| Formula | Symmetry | Case | experimental value | Method | Remark | Result |
|---|---|---|---|---|---|---|
| CuCrS2 | R3m | - | - | r2SCAN+rVV10, by a search for non-collinear orders | - | net moment μ_net with unconstrained spin directions 0.00 μB per formula unit |
| Hg₃AsS₄F | P6₃mc | - | - | r²SCAN | - | cell volume per atom 24.6 Å³/atom |
| SrAg₂ZrSe₄ | I222 | - | - | HSEsol | - | calculated E_g 0.95 eV |
| double perovskite Ba₂EuNbO₆ | I4/m | - | - | r²SCAN | - | decomposition energy per O₂ released 8.45 eV per molecule; mass loss as O₂ in the first decomposition step 1.3 % |
| Ca(OH)₂ | C2/c | - | - | r2SCAN+rVV10 | - | net spin moment 0.00 μB/atom |
| Li5Ni2Fe2O10 | C2 | - | - | r2SCAN+U | - | E_f -1.59 eV atom⁻¹ |
| DySCl | P21/c | - | - | GGA-PBE | - | E_f -2.21 eV atom⁻¹ |
| SmZn₅ | F4̄3m | - | SmZn5 (P6/mmm): volume 17.68 Å³/atom (diffraction) | r2SCAN+rVV10 | - | cell volume per atom 17.1 Å³/atom |
| WBI₂Cl₄ | Pmm2 | - | - | r2SCAN+D4 | - | largest atom-resolved magnetic moment 1.32 μ_B; μ_0M_s 0.00 T; energy advantage of parallel spin alignment over the best alternative arrangement -78 meV per magnetic atom |
| LiMgIrO₄ | Imma | - | - | r²SCAN | - | largest atom-resolved magnetic moment 0.82 μ_B; μ_0M_s 0.00 T; energy advantage of parallel spin alignment over the best alternative arrangement -22 meV per magnetic atom |
| Ni₂FeO₄ | Fd3̄m | - | - | r²SCAN | - | mass per unit volume 5.73 g/cm^3; energy relative to competing phases -10 meV atom⁻¹; crystal binding energy relative to isolated atoms 4.98 eV atom⁻¹; DOS at E_F 0.37 per eV per atom |
| LaMnBiO | P4/nmm | - | - | r2SCAN+rVV10 | - | largest atom-resolved magnetic moment 4.15 μ_B; μ_0M_s 0.00 T; energy advantage of parallel spin alignment over the best alternative arrangement -321 meV per magnetic atom |
| Ca5Ti3F16 | F222 | - | - | r²SCAN | - | cell volume per atom 12.6 Å³/atom |
| ScMn₂Al₃ | Pmmm | - | - | r²SCAN | - | net spin moment 0.00 μB/atom |
| KBa₂InS₄ | Ama2 | - | - | r2SCAN+rVV10 | - | E_f -1.76 eV atom⁻¹ |
| Ti2I3Cl3 | Cm | - | - | r2SCAN+U | - | cell volume per atom 33.6 Å³/atom |
| NaAlGeO₄ | P6̄ | - | - | a learned potential, on a structure that the potential relaxed and DFT didn't | - | mean atomic volume of the structure optimised with a machine-learned potential and not with DFT 9.22 Å³/atom; MLFF formation energy E_form of the MLFF-optimised structure without DFT re-optimisation -2.526 eV atom⁻¹; machine-learned force field energy above the hull of competing phases (MLFF-optimised geometry, not optimised by DFT) 69 meV atom⁻¹ |
| ZnGeAsP | I2₁2₁2₁ | - | - | r²SCAN | - | mass per unit volume 4.79 g/cm^3; energy relative to competing phases 7 meV atom⁻¹; crystal binding energy relative to isolated atoms 3.15 eV atom⁻¹ |
| MnPt3Ge | P4/nmm | - | - | GGA-PBE | - | calculated E_g 0.00 eV |
| ScRe | Pm3̄m | (211) slab | - | r²SCAN | - | work function φ 3.12 eV |
| Rb₂TaNbSe₆ | Cm | - | - | r2SCAN+rVV10 | - | net spin moment 0.00 μB/atom |
| KSbTe₂ | R3̄m | - | - | HSE06 with spin-orbit coupling | - | E_g,dir − E_g (HSE06+SOC) 0.39 eV; E_g(HSE06) − E_g(HSE06+SOC) 0.18 eV |
| Ag₂WBr₆ | C2/m | - | - | r2SCAN+rVV10 | the magnetic order is undecided | net spin moment 0.22 μB/atom |
| Ba₂PbSbO₆ | R3̄ | - | - | r²SCAN | - | net spin moment 0.00 μB/atom |